Calculated properties

HSE predicts that langasite-type HfGa5La3O14 has a computed direct gap E_g^dir of 5.61 eV and a computed energy gap including spin-orbit interaction of 5.57 eV.

As measured, Hg2GeSe4 (I-4) has a band gap of 1.17 eV (low-temperature tetragonal) and an optical gap of 1.17 eV (at an unstated temperature, by diffuse reflectance). HSE gives Hg2GeSe4 in #82 a computed direct gap E_g^dir of 1.24 eV and a computed energy gap including spin-orbit interaction of 1.10 eV.

HSE gives AgCaF3 in #161 a computed direct gap E_g^dir of 4.38 eV.

HSE gives K3TeCl in #62 a computed direct gap E_g^dir of 2.83 eV.

HSE gives AgYBaSe3 in #63 a computed direct gap E_g^dir of 2.38 eV.

r²SCAN gives ZnCd2S3 in #44 a computed direct gap E_g^dir of 1.74 eV.

HSE predicts that AlBeH5 in #4 has a computed direct gap E_g^dir of 4.78 eV.

HSE gives Ba2SnS4 in P21/c a computed direct gap E_g^dir of 3.03 eV and a computed energy gap including spin-orbit interaction of 3.01 eV.